Calculated properties

With r2SCAN, we obtain for KGaGeSeS3 [P1, No. 1] a volume of 27.7 Å³/atom.
Calculations on ordered Ga0.5Al0.5N [R-3m, No. 166] with LDA yield a volume of 8.7 Å³/atom.
As measured, Nb2O5 (C2/c) has a volume of 11.91 Å³/atom (diffraction). Calculations on Nb2O5 [Pmmn] with HSE06+D3(BJ) yield a volume of 13.7 Å³/atom.
Calculations on RbNiSbF6 [P3] with r2SCAN+rVV10 (remark: doubtful: it relaxed to a cell whose proportions differ from the given one's by over 8%) yield a volume of 15.8 Å³/atom.